DFT results

trigonal GeBi3SbSe7 [P3m1] by PBE0@PBE (remark: doubtful: the step to a band edge, which was taken from another method's bands, may not hold here) → theoretical lowest direct band-gap energy E_dir 0.896 eV
RuPt [P-6m2], +1.5% biaxial strain in the (11-20) plane by DFT (r2SCAN) → average volume per atom 14.7 Å³ per atom
Sc5AlIn2N8 [P2], -0.75% biaxial strain in the (001) plane by DFT (PBE) → theoretical band gap Eg 1.29 eV
monoclinic HfVO4 [Pc], ε_biax = -1.5% in the (010) plane by DFT (PBEsol) → unit cell dimension a 4.820 Å, unit-cell parameter b 4.941 Å, lattice constant c 5.219 Å, mass per unit volume 7.892 g/cc, mean nearest-neighbor separation 1.885 Å, shortest bond length from Hf to its first coordination sphere 2.042 Å
rhombohedral rubidium germanium iodide [R3m] by GW (G0W0 from PBE) → theoretical lowest direct band-gap energy E_dir 0.698 eV
Sb2Te2Se, two-dimensional structure, biaxial strain ε∥ = +4% by PBE+D3(BJ) → theoretical band gap Eg 0.62 eV
Pb2ZrSnO6 [P4/mmm] by DFT (PBE) (remark: without LO-TO splitting) → maximum zone-center phonon frequency (no LO-TO splitting) 716 cm⁻¹
orthorhombic Sn2GeSiO8 [Cmmm], uniaxial strain ε = +0.75% along [010] by HSE06@PBE → theoretical lowest direct band-gap energy E_dir 3.235 eV
Au2PdSn [Fm-3m], on the lattice of Au2NiSn by rSCAN → density of electronic states g(E) within roughly 0.2 eV on either side of the Fermi level 0.361 states/eV per atom, ⟨vF⟩ 9.604 10⁵ m/s
Hf2ZrNbO8 [Amm2] by DFT (PBEsol) → average volume per atom 10.8 Å³ per atom
rhombohedral Bi4Se3 [R-3m] by DFT (PBE) → average volume per atom 32.0 Å³ per atom [observed: volume 30.08 Å³/atom (diffraction)]
VAu4Zn9 [C2/m] by DFT (PBE) → average volume per atom 16.3 Å³ per atom